Q: What does PBEsol give for corundum vanadium trioxide (+2.4% uniaxial strain along [0001])?
A: The lattice constant a is 4.731 Å, the c is 14.57 Å, the density is 5.287 g cm⁻³, the mean NN distance is 1.955 Å, the shortest bond length from O to its first coordination sphere is 1.955 Å and the longest O bond length in the first coordination shell is 2.015 Å.
Experimentally, unstrained V2O3 (R-3c) has a = 4.942, c = 13.99 Å (diffraction). Experimentally, unstrained V2O3 (corundum, R-3c) has a density of 4.87 g/cm³ (given as specific gravity).

Q: What does PBE give for Cd₂Bi intermetallic [P6₃/mmc] (at 3 GPa)?
A: The lattice constant a is 5.367 Å, the c is 6.139 Å, the density is 9.409 g cm⁻³, the mean NN distance is 3.069 Å, the shortest bond length from Cd to its first coordination sphere is 3.069 Å and the longest Cd bond length in the first coordination shell is 3.458 Å.

Q: What does PBE give for MgCNi₃ [Pm3̄m] (at 12 GPa)?
A: The lattice constant a is 3.743 Å, the density is 6.724 g cm⁻³, the mean NN distance is 2.027 Å, the shortest bond length from Ni to its first coordination sphere is 1.872 Å, the longest Ni bond length in the first coordination shell is 1.872 Å and the volumetric change is -5.866 %.
As measured, MgCNi3 (Pm-3m) at ambient pressure has a = 3.812 Å (powder).

Task: estimate the PBE result for HfTaC₂ (hafnium tantalum carbide) [P4/mmm].
Answer: lattice constant a 3.225 Å, c 4.539 Å, density 13.48 g cm⁻³, mean NN distance 2.270 Å, shortest bond length from Ta to its first coordination sphere 2.270 Å and longest Ta bond length in the first coordination shell 2.281 Å
In experiments on Ta0.5Hf0.5C (alloy, rock salt, Fm-3m), the density is 13.6 g/cm³ (X-ray diffraction).

Task: estimate the PBEsol result for MnFe₂Co₂ intermetallic [Fmmm] (+2.25% biaxial strain in the (001) plane).
Answer: lattice constant a 2.819 Å, lattice parameter b 4.068 Å, c 19.48 Å, density 8.459 g cm⁻³, mean NN distance 2.401 Å and shortest bond length from Fe to its first coordination sphere 2.400 Å

Q: What does PBE give for wurtzite indium(III) nitride (+1.5% biaxial strain in the (0001) plane)?
A: The lattice constant a is 3.626 Å, the c is 5.712 Å, the density is 6.576 g cm⁻³, the mean NN distance is 2.194 Å, the shortest bond length from N to its first coordination sphere is 2.194 Å and the longest N bond length in the first coordination shell is 2.196 Å.
As measured, unstrained InN (wurtzite, P63mc) has a = 3.545, c = 5.703 Å (polycrystal, c-axis oriented) and a density of 6.88 g/cm³ (300 K).

Task: estimate the PBE+U result for Eu₂FeC₄ (europium iron carbide) [Ibam].
Answer: lattice constant a 7.726 Å, lattice parameter b 10.72 Å and c 5.195 Å

Task: estimate the PBE result for ceria (cerium(IV) oxide) [Fm3̄m].
Answer: lattice constant a 5.464 Å, density 7.009 g cm⁻³, mean NN distance 2.366 Å, shortest bond length from Ce to its first coordination sphere 2.366 Å and longest Ce bond length in the first coordination shell 2.366 Å
Measurements on CeO2 (Fm-3m) find a = 5.409 Å (powder, minor phase in V-Ti-Cr-Fe alloy, XRD Rietveld refinement) and a density of 7 g/cm³.

Task: estimate the PBEsol result for BaSrSi₄ (barium strontium silicide) [P2/m].
Answer: lattice constant a 5.129 Å, lattice parameter b 4.008 Å, c 6.946 Å, density 3.922 g cm⁻³, mean NN distance 2.662 Å and lattice angle β of the conventional cell 90.21 degrees

Q: What does rev-vdW-DF2 give for Sn₄AsF₄Cl [Cm]?
A: The lattice constant a is 9.525 Å, the lattice parameter b is 7.695 Å, the c is 5.804 Å, the density is 5.178 g cm⁻³, the mean NN distance is 2.333 Å and the lattice angle β of the conventional cell is 94.57 degrees.

Q: What does r2SCAN give for PbSrZr₂O₆ (lead strontium zirconium oxide) [Cmmm]?
A: The lattice constant a is 8.157 Å, the lattice parameter b is 8.232 Å, the c is 4.198 Å, the density is 6.755 g cm⁻³, the mean NN distance is 2.205 Å and the shortest Pb nearest-neighbor distance is 2.652 Å.

Task: estimate the PBEsol result for Ga₂AlP₃ (gallium aluminum phosphide) [P3m1].
Answer: lattice constant a 3.853 Å, c 9.435 Å, density 3.551 g cm⁻³, mean NN distance 2.357 Å, shortest bond length from Al to its first coordination sphere 2.360 Å and longest Al bond length in the first coordination shell 2.367 Å